DFT results

crystal	symmetry	case	theory	result	expt.
tetragonal PbTiO3	P4mm	-	DFT (PBEsol)	lattice constant a 3.862 Å; crystal density 7.925 g cm⁻³; average nearest-neighbor distance ⟨d_NN⟩ 1.991 Å; shortest Pb–neighbor distance in the first coordination shell 2.493 Å; largest Pb–ligand distance in the first coordination shell 2.783 Å	a = 3.897, c = 4.144 Å (tetragonal), density 7.9 g/cm³ (single crystal)
hexagonal zinc sulfide	-	-1% (11-20) biaxial strain	DFT (PBEsol)	lattice constant a 3.759 Å; unit-cell parameter c 6.140 Å; crystal density 4.268 g cm⁻³; average nearest-neighbor distance ⟨d_NN⟩ 2.306 Å; shortest Zn–neighbor distance in the first coordination shell 2.306 Å; largest Zn–ligand distance in the first coordination shell 2.312 Å	unstrained ZnS (wurtzite 2H, P63mc): density 4.09 g/cm³ (X-ray density); unstrained ZnS (wurtzite, P63mc): a = 3.814, c = 6.258 Å (298 K)
rock-salt BaTe	Fm-3m	at 3 GPa	DFT (PBEsol)	lattice constant a 6.770 Å; crystal density 5.671 g cm⁻³; average nearest-neighbor distance ⟨d_NN⟩ 3.385 Å; shortest Ba–neighbor distance in the first coordination shell 3.385 Å; largest Ba–ligand distance in the first coordination shell 3.385 Å; relative change in volume ΔV/V_0 -7.529 %	BaTe (Fm-3m) at ambient pressure: a = 6.99 Å (powder, X-ray diffraction), density 5.13 g/cm³ (298 K)
ScInGaN3	No. 156	+0.75% (0001) biaxial strain	DFT (PBEsol)	lattice constant a 3.187 Å; unit-cell parameter c 7.599 Å; crystal density 6.745 g cm⁻³; average nearest-neighbor distance ⟨d_NN⟩ 2.212 Å; shortest Ga–neighbor distance in the first coordination shell 2.176 Å; largest Ga–ligand distance in the first coordination shell 2.185 Å	-
delafossite AgInO2	R-3m	-0.5% biaxial strain in the (0001) plane	DFT (PBEsol)	lattice constant a 3.258 Å; unit-cell parameter c 18.88 Å; crystal density 7.308 g cm⁻³; average nearest-neighbor distance ⟨d_NN⟩ 2.092 Å; shortest In–neighbor distance in the first coordination shell 2.169 Å; largest In–ligand distance in the first coordination shell 2.169 Å	unstrained AgInO2 (3-layer polytype, R-3m): a = 3.277, c = 18.887 Å (powder XRD)
MoRu5	No. 187	-	DFT (PBEsol)	lattice constant a 2.708 Å; unit-cell parameter c 12.90 Å; crystal density 12.19 g cm⁻³; average nearest-neighbor distance ⟨d_NN⟩ 2.644 Å	-
body-centered cubic sodium	-	under 4 GPa	DFT (PBEsol)	lattice constant a 3.781 Å; crystal density 1.413 g cm⁻³; average nearest-neighbor distance ⟨d_NN⟩ 3.274 Å; shortest Na–neighbor distance in the first coordination shell 3.274 Å; largest Na–ligand distance in the first coordination shell 3.274 Å; relative change in volume ΔV/V_0 -25.53 %	Na (Im-3m) at ambient pressure: a = 4.3 Å (298 K), density 970 kg/m³ (at STP)
AlB2-type zirconium diboride	No. 191	-	DFT (PBEsol)	lattice constant a 3.154 Å; unit-cell parameter c 3.508 Å; crystal density 6.199 g cm⁻³; average nearest-neighbor distance ⟨d_NN⟩ 2.057 Å	a = 3.168, c = 3.531 Å (powder, 300 K, X-ray diffraction), density 6.1 g/cm³ (theoretical density)
ScAlN2	P3m1	+2.4% biaxial strain in the (0001) plane	DFT (PBEsol)	lattice constant a 3.406 Å; unit-cell parameter c 4.859 Å; crystal density 3.401 g cm⁻³; average nearest-neighbor distance ⟨d_NN⟩ 1.950 Å; shortest N–neighbor distance in the first coordination shell 1.891 Å; largest N–ligand distance in the first coordination shell 2.154 Å	-
fcc aluminum	-	-	DFT (PBEsol)	lattice constant a 4.015 Å; crystal density 2.770 g cm⁻³; average nearest-neighbor distance ⟨d_NN⟩ 2.839 Å; shortest Al–neighbor distance in the first coordination shell 2.839 Å; largest Al–ligand distance in the first coordination shell 2.839 Å	a = 4.049 Å (fcc, 293 K, 99.996% purity), density 2.7 g/cm³ (cast)
lanthanum hexaboride	No. 221	-	DFT (PBEsol)	lattice constant a 4.130 Å; crystal density 4.803 g cm⁻³; average nearest-neighbor distance ⟨d_NN⟩ 1.847 Å; shortest La–neighbor distance in the first coordination shell 3.034 Å; largest La–ligand distance in the first coordination shell 3.034 Å	a = 4.154 Å (cubic hexaboride, 200 K, neutron powder diffraction), density 4.7 g/cm³
zinc-blende cadmium selenide	-	under 3 GPa	DFT (PBEsol)	lattice constant a 5.988 Å; crystal density 5.920 g cm⁻³; average nearest-neighbor distance ⟨d_NN⟩ 2.593 Å; shortest Se–neighbor distance in the first coordination shell 2.593 Å; largest Se–ligand distance in the first coordination shell 2.593 Å; relative change in volume ΔV/V_0 -4.939 %	CdSe (cubic, F-43m) at ambient pressure: a = 6.05 Å (300 K); CdSe (zinc blende, F-43m) at ambient pressure: density 5.66 g/cm³
hcp titanium	-	+0.8% (0001) biaxial strain	DFT (PBEsol)	lattice constant a 2.926 Å; unit-cell parameter c 4.554 Å; crystal density 4.710 g cm⁻³; average nearest-neighbor distance ⟨d_NN⟩ 2.835 Å; shortest Ti–neighbor distance in the first coordination shell 2.835 Å; largest Ti–ligand distance in the first coordination shell 2.926 Å	unstrained Ti (α, hP2, P63/mmc): a = 2.95, c = 4.684 Å (298 K); unstrained Ti (α, hexagonal, P63/mmc): density 4.5 g/cm³
magnesium silver antimonide	No. 216	under 3 GPa	DFT (PBEsol)	lattice constant a 6.385 Å; crystal density 6.481 g cm⁻³; average nearest-neighbor distance ⟨d_NN⟩ 2.765 Å; shortest Mg–neighbor distance in the first coordination shell 2.765 Å; largest Mg–ligand distance in the first coordination shell 2.765 Å; relative change in volume ΔV/V_0 -3.963 %	-
rock-salt strontium telluride	-	-	DFT (PBEsol)	lattice constant a 6.614 Å; crystal density 4.940 g cm⁻³; average nearest-neighbor distance ⟨d_NN⟩ 3.307 Å; shortest Sr–neighbor distance in the first coordination shell 3.307 Å; largest Sr–ligand distance in the first coordination shell 3.307 Å	a = 6.66 Å (cF8), density 4.83 g/cm³ (rock-salt)
B2PSb	No. 160	-	DFT (PBEsol)	lattice constant a 3.452 Å; unit-cell parameter c 17.00 Å; crystal density 4.952 g cm⁻³; average nearest-neighbor distance ⟨d_NN⟩ 2.026 Å; shortest P–neighbor distance in the first coordination shell 1.926 Å; largest P–ligand distance in the first coordination shell 2.081 Å	-
alpha-germanium telluride	No. 160	-3% (0001) biaxial strain	DFT (PBEsol)	lattice constant a 4.035 Å; unit-cell parameter c 10.78 Å; crystal density 6.565 g cm⁻³; average nearest-neighbor distance ⟨d_NN⟩ 2.790 Å; shortest Ge–neighbor distance in the first coordination shell 2.790 Å; largest Ge–ligand distance in the first coordination shell 3.108 Å	unstrained GeTe (R3m): a = 4.16, c = 10.677 Å (powder XRD), density 6.14 g/cm³
cubic boron arsenide	No. 216	under 16 GPa	DFT (PBEsol)	lattice constant a 4.621 Å; crystal density 5.770 g cm⁻³; average nearest-neighbor distance ⟨d_NN⟩ 2.001 Å; shortest As–neighbor distance in the first coordination shell 2.001 Å; largest As–ligand distance in the first coordination shell 2.001 Å; relative change in volume ΔV/V_0 -8.991 %	BAs (cubic, F-43m) at ambient pressure: a = 4.777 Å (298 K); BAs (zincblende, F-43m) at ambient pressure: density 5.22 g/cm³ (300 K)
GaAl2N3	No. 156	-	DFT (PBEsol)	lattice constant a 3.124 Å; unit-cell parameter c 7.650 Å; crystal density 4.256 g cm⁻³; average nearest-neighbor distance ⟨d_NN⟩ 1.901 Å	-
FeSi-type rhenium monosilicide	-	-	DFT (PBEsol)	lattice constant a 4.764 Å; crystal density 13.17 g cm⁻³; average nearest-neighbor distance ⟨d_NN⟩ 2.398 Å	a = 4.774 Å (FeSi type), density 13.4 g/cm³ (FeSi type (B20))
zinc-blende boron phosphide	-	under 10 GPa	DFT (PBEsol)	lattice constant a 4.441 Å; crystal density 3.168 g cm⁻³; average nearest-neighbor distance ⟨d_NN⟩ 1.923 Å; shortest B–neighbor distance in the first coordination shell 1.923 Å; largest B–ligand distance in the first coordination shell 1.923 Å; relative change in volume ΔV/V_0 -5.208 %	BP (sphalerite, F-43m) at ambient pressure: density 2.9 g/cm³ (low-temperature form); BP (zinc blende, F-43m) at ambient pressure: a = 4.538 Å (single crystal, 100 K, single-crystal XRD)
silver subfluoride (Ag2F)	No. 164	ε_[1-100] = -1%, uniaxial	DFT (PBEsol)	lattice constant a 2.925 Å; unit-cell parameter c 5.755 Å; crystal density 9.070 g cm⁻³; average nearest-neighbor distance ⟨d_NN⟩ 2.453 Å; shortest F–neighbor distance in the first coordination shell 2.453 Å; largest F–ligand distance in the first coordination shell 2.454 Å	unstrained Ag2F (CdI2 type, P-3m1): a = 2.995, c = 5.712 Å; unstrained Ag2F (P-3m1): density 8.57 g/cm³
sphalerite zinc selenide	-	under 4 GPa	DFT (PBEsol)	lattice constant a 5.530 Å; crystal density 5.668 g cm⁻³; average nearest-neighbor distance ⟨d_NN⟩ 2.395 Å; shortest Zn–neighbor distance in the first coordination shell 2.395 Å; largest Zn–ligand distance in the first coordination shell 2.395 Å; relative change in volume ΔV/V_0 -5.199 %	ZnSe (F-43m) at ambient pressure: density 5.26 g/cm³ (theoretical density); ZnSe (zinc blende, F-43m) at ambient pressure: a = 5.65 Å
boron suboxide	No. 166	-2% (0001) biaxial strain	DFT (PBEsol)	lattice constant a 5.263 Å; unit-cell parameter c 12.32 Å; crystal density 2.725 g cm⁻³; average nearest-neighbor distance ⟨d_NN⟩ 1.555 Å; shortest O–neighbor distance in the first coordination shell 1.460 Å; largest O–ligand distance in the first coordination shell 1.460 Å	unstrained B6O (B4C type, R-3m): density 2.64 g/cm³ (powder); unstrained B6O (rhombohedral, alpha-boron related, R-3m): a = 5.385, c = 12.32 Å (hexagonal setting, powder X-ray diffraction)
Li3Au	No. 225	-	DFT (r2SCAN)	lattice constant a 6.256 Å; crystal density 5.907 g cm⁻³; average nearest-neighbor distance ⟨d_NN⟩ 2.709 Å; shortest Li–neighbor distance in the first coordination shell 2.709 Å; largest Li–ligand distance in the first coordination shell 2.709 Å	a = 6.302 Å (diffraction)
brucite (MgH2O2)	-	-	r2SCAN+D3(BJ)	lattice constant a 3.118 Å; unit-cell parameter c 4.575 Å; crystal density 2.515 g cm⁻³; average nearest-neighbor distance ⟨d_NN⟩ 1.186 Å; shortest Mg–neighbor distance in the first coordination shell 2.077 Å; largest Mg–ligand distance in the first coordination shell 2.077 Å	a = 3.15, c = 4.77 Å (brucite), density 2360 kg/m³, or 2.36 g/cm³ (brucite, 288 K)
wurtzite InN	P63mc	-	DFT (PBEsol)	lattice constant a 3.531 Å; unit-cell parameter c 5.703 Å; crystal density 6.947 g cm⁻³; average nearest-neighbor distance ⟨d_NN⟩ 2.152 Å	a = 3.548 Å (wurtzite, 298 K), density 6.81 g/cm³ (298 K)
rock-salt CaO	Fm-3m	at 12 GPa	DFT (PBEsol)	lattice constant a 4.634 Å; crystal density 3.744 g cm⁻³; average nearest-neighbor distance ⟨d_NN⟩ 2.317 Å; shortest O–neighbor distance in the first coordination shell 2.317 Å; largest O–ligand distance in the first coordination shell 2.317 Å; relative change in volume ΔV/V_0 -8.236 %	CaO (cF8, Fm-3m) at ambient pressure: a = 4.8 Å; CaO (rock salt, Fm-3m) at ambient pressure: density 3.3453 g/cm³ (299 K, X-ray density)
hcp yttrium	No. 194	+1% (0001) biaxial strain	DFT (PBEsol)	lattice constant a 3.634 Å; unit-cell parameter c 5.565 Å; crystal density 4.640 g cm⁻³; average nearest-neighbor distance ⟨d_NN⟩ 3.485 Å; shortest Y–neighbor distance in the first coordination shell 3.485 Å; largest Y–ligand distance in the first coordination shell 3.634 Å	unstrained Y (hcp, P63/mmc): a = 3.65, c = 5.73 Å (298 K), density 4.47 g/cm³ (298 K)
ScTlSe2	No. 166	-	DFT (r2SCAN)	lattice constant a 3.962 Å; unit-cell parameter c 23.13 Å; crystal density 6.451 g cm⁻³; average nearest-neighbor distance ⟨d_NN⟩ 2.872 Å	a = 3.937, c = 23.194 Å (powder)
CaC2	I4/mmm	-	DFT (PBEsol)	lattice constant a 3.818 Å; unit-cell parameter c 6.335 Å; crystal density 2.305 g cm⁻³; average nearest-neighbor distance ⟨d_NN⟩ 1.687 Å; shortest Ca–neighbor distance in the first coordination shell 2.536 Å; largest Ca–ligand distance in the first coordination shell 2.772 Å	a = 3.89, c = 6.38 Å (I, tetragonal), density 2.22 g/cm³ (C11 tetragonal)
ZrTaNb2N4	No. 187	-	DFT (PBEsol)	lattice constant a 2.994 Å; unit-cell parameter c 11.05 Å; crystal density 9.949 g cm⁻³; average nearest-neighbor distance ⟨d_NN⟩ 2.193 Å	-